- MgSnGe2O7 [C2]: HSE06 computed widest band gap in the vicinity of the Fermi level 4.663 eV, computed ε(lowest unoccupied) − ε(highest occupied) 4.663 eV
- Cd6STe5 [C222, No. 21], point defect S_Te× (site 1 of 3), 24-atom host supercell: mBEEF computed widest band gap in the vicinity of the Fermi level 1.010 eV, computed ε(lowest unoccupied) − ε(highest occupied) 1.010 eV
- NbCl2BrI [Immm, No. 71]: HSE06+D3(BJ) computed widest band gap in the vicinity of the Fermi level 1.935 eV, computed ε(lowest unoccupied) − ε(highest occupied) 1.935 eV
- K2MgGeS4 [C2, No. 5]: HSE06 computed widest band gap in the vicinity of the Fermi level 4.172 eV, computed ε(lowest unoccupied) − ε(highest occupied) 4.172 eV
- Zn7S5Te2 [Cm, No. 8]: PBEsol (remark: doubtful: it relaxed to a cell whose proportions differ from the given one's by over 8%) computed widest band gap in the vicinity of the Fermi level 0.881 eV, computed ε(lowest unoccupied) − ε(highest occupied) 0.881 eV
- lead cobalt tungstate [C2/m, No. 12]: HSE06 (remark: not the ground state) computed widest band gap in the vicinity of the Fermi level 2.514 eV, computed ε(lowest unoccupied) − ε(highest occupied) 2.514 eV, largest on-site spin moment 2.741 μB
- ordered ZnS0.75Te0.25 [Amm2, No. 38], point defect Te_S× (site 2 of 2), 32-atom host supercell: PBE0-1/3 computed widest band gap in the vicinity of the Fermi level 3.014 eV, computed ε(lowest unoccupied) − ε(highest occupied) 3.014 eV
- ordered ZrSnS1.5Se2.5 [P3m1, No. 156], point defect V_Se× (site 5 of 5), 36-atom host supercell: rVV10 (remark: doubtful: the moment doesn't fit the electron count, so bands are partly filled on this k-mesh) computed widest band gap in the vicinity of the Fermi level 0.266 eV, computed ε(lowest unoccupied) − ε(highest occupied) 0.000 eV
- chalcopyrite CuBSe2 [I-42d], W substituting for Cu, 1 in 8: BEEF-vdW computed widest band gap in the vicinity of the Fermi level 0.347 eV, computed ε(lowest unoccupied) − ε(highest occupied) 0.000 eV
- K2HfTeO6 [Fm-3m], neutral Hf vacancy, 40-atom cell: r2SCAN computed widest band gap in the vicinity of the Fermi level 2.914 eV, computed ε(lowest unoccupied) − ε(highest occupied) 0.000 eV
- CaMoSiO5 [C2/c, No. 15], point defect V_Ca×, 32-atom host supercell: HSE06 computed widest band gap in the vicinity of the Fermi level 1.805 eV, computed ε(lowest unoccupied) − ε(highest occupied) 0.549 eV, largest on-site spin moment 0.970 μB
- MgCr3VS8 [R3m]: GW (G0W0@r²SCAN) computed widest band gap in the vicinity of the Fermi level 1.392 eV, computed ε(lowest unoccupied) − ε(highest occupied) 1.392 eV
- Na2H4AlO4Cl [P4/nmm, No. 129], point defect V_Cl×, 48-atom host supercell: DD-r²SCANH computed widest band gap in the vicinity of the Fermi level 5.711 eV, computed ε(lowest unoccupied) − ε(highest occupied) 2.532 eV, M_tot per cell 1 μB, largest on-site spin moment 0.033 μB
- Ag2CO3 [P21/m], Ir substituting for Ag, 1 in 12: HSE06 computed widest band gap in the vicinity of the Fermi level 1.315 eV, computed ε(lowest unoccupied) − ε(highest occupied) 1.315 eV; vs measured: undoped Ag2CO3 (monoclinic, P21/m): band gap 2.5 eV
- aluminum nitride [P4_2/mnm, No. 136], point defect Sc_Al, site fraction 1/32: evGW@r²SCAN computed widest band gap in the vicinity of the Fermi level 5.992 eV, computed ε(lowest unoccupied) − ε(highest occupied) 5.992 eV; vs measured: undoped AlN (2H, P63mc): band gap 6.2 eV (direct)
- scandium sesquisulfide [Fddd, No. 70]: DD-PBE0 computed widest band gap in the vicinity of the Fermi level 1.934 eV, computed ε(lowest unoccupied) − ε(highest occupied) 1.934 eV; vs measured: band gap 2.53 eV (powder, diffuse reflection spectroscopy)